DFT results

Compound	Space group	Case	Method	Remark	Average volume per atom [Å³/atom]	lab value
MgHg₄STe₄	Imm2	-	r2SCANh	-	32.5	-
AuCuSb	F4̄3m	-	DFT (PBEsol)	-	20.0	-
TiW₂Pt	Ama2	-	r2SCAN+SOC	-	15.6	-
FeTaO4	I-4m2	-	hybrid DFT (HSE06)	-	12.3	-
AuInSe₂	R3m	-	vdW-DF-cx	-	23.1	-
infinite-layer LaNiO₂	-	-	DFT (PBEsol)	-	12.6	-
CdInPSe	R3m	-	HISS	-	26.7	-
SiGe₄C	P3m1	+1.5% [11̄00] uniaxial strain	GFN1-xTB (tight binding)	-	20.4	-
Ta2VCrCo2	C2/m	-	optPBE-vdW	-	13.6	-
Sc₂Co₃Ga	R3̄m	at a pressure of 10 GPa	DFT (PBEsol)	-	12.9	-
TiVB₄	Immm	-	hybrid DFT (HSE06)	-	8.0	-
CdSn3O4	Pmm2	-	DFT (LDA)	-	16.3	-
Fr₃HCl₂	P3̄m1	-	PBE0+SOC	-	42.6	-
Sc₂CoAg	P4/mmm	-	DFT (PBEsol)	-	17.0	-
MgGa₂	C2/c	-	DFT (r2SCAN)	-	18.4	MgGa2 (P63/mmc): volume = 19.01 Å³/atom (diffraction)
Nb2MoPt	Immm	-	PET-OMat-S (machine-learned potential)	-	17.0	-
In2SbAlAs4	R3m	-	DFT (PBEsol)	-	27.6	-
BaSrAg₂P₂	P3̄m1	-	PET-OMAD-S (machine-learned potential)	-	23.8	-
CuInSn	P4/nmm	-	DFT (PBEsol)	-	21.1	-
CsIrTe₂	R3̄m	+0.75% [0001] uniaxial strain	DFT (PBEsol)	-	30.0	-
LaNaOSe	P4/nmm	-	SevenNet-l3i5 (machine-learned potential)	-	21.4	-
SrYSi	I4/mmm	-	BEEF-vdW	-	29.9	-
In₄S₃SeTe₂	R3m	-	DFT (LDA)	-	24.4	-
2H-tungsten disulphide	P6₃/mmc	-4.5% [11̄00] uniaxial strain	DFT (LDA)	-	16.6	unstrained WS2 (P63/mmc): volume = 17.68 Å³/atom (diffraction)
GaAlNP	P3m1	-	B1WC	-	15.2	-
Ba₂LaFeO₆	Fm3̄m	-	DFT (r2SCAN)	not the ground state	14.8	-
MgPb₃S₃Se	R3m	-	PET-MAD-S 1.6 (machine-learned potential)	-	25.0	-
Y6InBiCO	F-43m	-	BEEF-vdW	-	23.0	-
In₂Te	Cmcm	+2% equibiaxial strain in (100)	DFT (PBEsol)	-	30.2	-
TaPtNi₂	I4/mmm	-	rMS-RPBEl	-	13.2	-
CdZn5S4Se2	P3m1	-	WC	-	21.0	-
rhombohedral aluminium carbide	-	-	hybrid DFT (HSE06)	-	11.4	volume = 11.42 Å³/atom (diffraction)